Computed values

crystal, symmetry, system, experiment, functional, remark, result
FeCo2Ni4Zn, "Pmm2, orthorhombic", -, -, GGA-PBEsol, -, density of states within about 0.2 eV of the Fermi level 0.873 states/eV per atom; spin polarisation near the Fermi level -57.70 %; largest spin moment on one atom 2.655 μB
Li6MgCl8, "Fm-3m, cubic", (110)-plane biaxial strain: -2.25%, -, PET-OMAD-S (machine-learned potential), -, "energy relative to the unstrained cell 3.569 meV/atom; mean in-plane stress, positive in tension -1.519 GPa"
CdGePBi, R3m, -, -, r²SCAN, doubtful, density of states within about 0.2 eV of the Fermi level 0.243 states/eV per atom
6H-SiC, P63mc, "at 12 GPa, started as P63mc (form 2)", "SiC (6-layer polytype, P63mc) at ambient pressure: volume 10.36 Å³/atom (diffraction)", revTPSS, -, volume 9.8 Å³/atom
ordered TiSi0.5Ge0.5, "P2/m, monoclinic", -, -, GGA-PBEsol, -, lowest optical phonon at the zone centre (negative if imaginary) 101.0 cm⁻¹
Na4Cd2CS2, "P4/mmm, tetragonal", -, -, PET-OMat-S (machine-learned potential), without LO-TO splitting, highest zone-center phonon 301 cm-1
indium suboxide, "Pn-3m, cubic", -, -, revPBE, -, volume 23.4 Å³/atom
SbFeO2F2, "C2/c, monoclinic", -, -, PBE+U, -, formation energy -2.20 eV/atom
ScFe6Ge6, P6/mmm, spins ferromagnetic, ScFe6Ge6 (P6/mmm): volume 13.66 Å³/atom (diffraction), r²SCAN, -, volume 13.9 Å³/atom
Ba2VNbO6, "P4/mmm, tetragonal", "ε_[001] = +0.75%, uniaxial", -, MS2, doubtful, largest spin moment on one atom 1.619 μB
copper indium sulfide, "R-3m, rhombohedral", -, CuInS2 (I-42d): volume 21.22 Å³/atom (diffraction), r²SCAN, -, volume 17.7 Å³/atom
SnPtS2Se2, -, "free-standing 2D crystal, +2% in-plane uniaxial strain perpendicular to the shortest lattice vector", -, PBE0@PBE, -, computed band gap 2.30 eV